r²SCAN gives RbMnH3 (P63/mmc) a theoretical energy gap of 1.22 eV. HSE06 gives ThHgPo3 (Cmcm, No. 63) a theoretical energy gap of 0.00 eV. PBE gives Sc3MnSi6 (Cmcm, No. 63) a theoretical energy gap of 0.00 eV. HSE06 gives Cs4MgBi2 (R-3m, No. 166) a theoretical energy gap of 0.83 eV. r2SCANh gives CsAlTiO4 (F-43m, No. 216) a theoretical energy gap of 5.90 eV. HSE06 gives Rb2O2 (P62, No. 171) a theoretical energy gap of 1.99 eV. r2SCAN+U+rVV10 gives FeOBr (P21/c, No. 14) a theoretical energy gap of 2.08 eV. HSE06 predicts that Li5NS (P-6m2, No. 187) has a theoretical energy gap of 2.44 eV. HSE06 with spin-orbit coupling gives tetragonal BiOBr (P4/nmm) a theoretical energy gap of 2.69 eV. Experiment gives it a band gap of 2.64 eV (PbFCl type). HSE06 gives K2CaNiF6 (Fm-3m, No. 225) a theoretical energy gap of 6.73 eV. HSE06 gives RbCoO2 (P4/nmm) a theoretical energy gap of 3.33 eV. HSE06 gives Cs3LuCl6 (P21/c) a theoretical energy gap of 6.65 eV. r²SCAN predicts that K2VAsO5 (P21/m, No. 11) has a theoretical energy gap of 3.31 eV. r2SCAN+U predicts that MnO (F-43m) has a theoretical energy gap of 1.07 eV. As measured, MnO (Fm-3m) has a band gap of 4.1 eV (powder, O K-edge x-ray emission and absorption). HSE06 predicts that LuYO2I2 (Pmma, No. 51) has a theoretical energy gap of 4.32 eV. HSE06 gives Rb4IBr3 (Pm-3m, No. 221) a theoretical energy gap of 5.21 eV.